Crystal  Symmetry  Method  Formation energy [eV/atom]  lab value
L12 YPd3  #221  HSE06  -1.02  formation enthalpy -316 kJ/mol (direct synthesis calorimetry)
MoPt2-type VPt2  Immm  PBE+D3  -0.56  formation enthalpy -111.6 kJ/mol (direct synthesis calorimetry at 1473 K)